Calculated properties

formula, space group, experimental value, method, volume [A^3/atom]
RbK₅AsBi, P6̄m2, -, MACE-MPA-0 (machine-learned potential), 43.5
fergusonite LuNbO₄, C2/c, -, CHGNet 0.3.0+D3(BJ) (machine-learned potential), 11.9
CaLaZnIn, F4̄3m, -, PBEsol, 26.8
USb, Pm-3m, USb (Fm-3m): volume = 29.45 Å³/atom (diffraction), PBEsol, 24.6
InGaTe, P3m1, -, MACE-MPA-0 (machine-learned potential), 28.2
Hf₄TaN₄, I4/m, -, PBEsol, 12.3
normal spinel Mg₂SnO₄, -, -, HSE06, 11.2
HfMoSn₂Se₈, C2/m, -, rev-vdW-DF2, 24.7